DFT results

According to r2SCAN, interstitial selenium in Hf₂TiN₃ (No. 139) (remark: with the framework broken) has an interstitial selenium binding energy of -7.26 eV.

At the r2SCAN level, Pt5TlSi (P4/mmm) shows a degree of elongation of the equilibrium particle shape of 1, a flatness of the crystal's equilibrium form of 1.12, an area fraction of the dominant facet family in the Wulff shape of 32.2 %, a weighted surface energy γ̄ (Wulff shape) of 1.46 J m⁻², an E_f of a 5 nm nanoparticle of -0.196 eV atom⁻¹ and a sphericity Ψ of the equilibrium particle shape of 0.96.

At the r2SCAN+rVV10 level, PbCu₂SiS₄ (No. 154) shows a formation energy of -0.6 eV atom⁻¹.

At the r2SCAN+rVV10 level, Pr₂UN₃ (No. 12) shows a modulus of elasticity in shear of 95 GPa and an elastic modulus of 239 GPa.

According to G0W0 from r2SCAN (with r2SCAN's spin-orbit coupling added), InSnS₃ (No. 162) has a calculated G0W0+SOC direct band gap of 1.94 eV and a calculated minimum direct gap minus fundamental gap from G0W0 with spin-orbit coupling of 0.74 eV.

According to r2SCAN, interstitial F in Ca3Pt3Ga (Cmcm) has an interstitial fluorine binding energy of 5.16 eV, a relaxation volume of one F interstitial of 7.4 Å³ and a M_tot(host cell + one F atom) − M_tot(host cell) of 0.00 μB.

At the r2SCAN level, barium tetragermanate (No. 150) shows a formation energy of -2.1 eV atom⁻¹.

According to r2SCAN+rVV10, the (010) surface of Zn(NH3)CO3 (Pna21) has a surface energy γ of 0.4 J m⁻².

According to r2SCAN, LiMgAg₃ (No. 123) has a volume per atom of 17 Å^3/atom.

According to r2SCAN, interstitial C in TiW3 (Fm-3m) has an interstitial carbon binding energy of -0.02 eV, a relaxation volume of one C interstitial of 7.6 Å³ and a M_tot(host cell + one C atom) − M_tot(host cell) of 0.00 μB.

At the r2SCAN+rVV10 level, delafossite AgAlO2 (R-3m) shows a bulk modulus of 179 GPa.

According to r2SCAN, a (20-1)-oriented surface of α-zirconium oxide phosphate has a surface energy γ of 0.7 J m⁻².

According to r2SCAN, MnRh₄Ge₂ (No. 166) has a largest local moment of 3.74 μB, a saturation magnetization of 0.00 T, a Fermi-level spin polarization magnitude of 0.00 % and an energy gain of the FM state over the most stable alternative spin configuration of -36 meV per magnetic atom.

At the rev-vdW-DF2 level, ZrSiTe (P4/nmm) shows a volume per atom of 22 Å^3/atom. As measured, it has a volume of 21.66 Å³/atom (295 K, diffraction).

At the r2SCAN+rVV10 level, NbCoSn (F-43m) shows a bulk modulus of 174 GPa.

At the HSE06 level, Au₈(AsO₄)₇(PO₄) (No. 5) shows a magnetization M of 0.0 μ_B/atom.